Calculated properties

compound; symmetry; case; functional; remark; result; experimental value
Si3Ge5; Pm; -; GFN1-xTB (tight binding); -; mean atomic volume 23 A^3/atom; -
yttrium tantalum oxide (YTaO4); C2/m; -; MACE-MPA-0+D3(BJ) (machine-learned potential); -; formation energy from the elements -3.4 eV per atom; YTaO4 (M' monoclinic, P2/c): formation enthalpy = -2067 kJ/mol (powder, 298 K, oxide melt solution calorimetry with literature oxide enthalpies)
Al7P6As; Cm; -; r2SCAN+D3(BJ)-ATM; -; mean atomic volume 21 A^3/atom; -
lanthanum yttrium aluminum oxide (LaYAl2O6); R32; under uniaxial strain of +1% in the [0001] direction, other dimensions fixed; HSE06@PBE; -; calculated band gap 6.7 eV; -
cubic Rb3Bi; Fm-3m; +1.6% uniaxial strain along [110]; GGA-PBEsol; doubtful: the gap is so narrow that the bands may be crossed or inverted; calculated band gap 0.0 eV; -
GdGaO3; R-3c; -; SevenNet-0 (machine-learned potential); without LO-TO splitting; top zone-centre optical mode 660 cm-1; -
hafnium zirconium titanium selenide (Hf2ZrTiSe8); P-42m; -; revPBE; -; mean atomic volume 24 A^3/atom; -
lead tin zirconium oxide (Pb2SnZrO6); P4/mmm; -; MACE-MPA-0 (machine-learned potential); -; mean atomic volume 14 A^3/atom; -
Mg2CdSn5O8; Pm; -; HSE06@PBE; -; calculated direct band gap 1.782 eV; -
Ga4Se3S; P3m1; -; SevenNet-l3i5+D3(BJ) (machine-learned potential); -; mean atomic volume 24 A^3/atom; -
CrTaNb4N6; P3m1; -; GGA-PBEsol; -; "DOS within ~0.4 eV of EF 0.294 states/eV per atom; electron spin polarization in an energy window around EF 27.89 %; maximum spin magnetic moment on a single atom 0.541 μ_B"; -
ZrSiC2; P6_3mc; -; GGA-PBE; -; electron effective mass m* 0.23 m₀; -